formula & space group & case & measured & theory & theoretical energy band gap [eV] \\
\hline
niobium phosphide (NbP) & P-6m2 & biaxial ε_∥ = -2.25%, (10-10) plane & unstrained NbP (I41md): band gap = 0 eV (a metal, no gap) & PBEsol & 0.00 \\
In8N5P3 & P3m1 & - & - & PBE & 0.00 \\
B2 cesium hydride & - & shear strain of +1.5% between the [110] and [001] directions & CsH (Fm-3m): band gap = 4.4 eV (at zero pressure) & PBE0 & 4.17 \\
Ba2ScGaO4F2 & I4/mmm & - & - & HSE06 & 5.27 \\